Computed values

formula  symmetry  theory  lattice constant a [Å]  lattice constant b [Å]  lattice constant c [Å]  density [g/cm³]  mean distance to the nearest neighbour [Å]  shortest distance between two atoms [Å]  experimental value
orthorhombic Ba3 O1 Si1  No. 62  hybrid DFT (HSE06)  7.628  10.74  7.520  4.917  2.851  2.736  a = 7.581, b = 10.706, c = 7.543 Å (orthorhombic inverse perovskite, ceramic, 300 K, powder XRD, on the paper's own axes)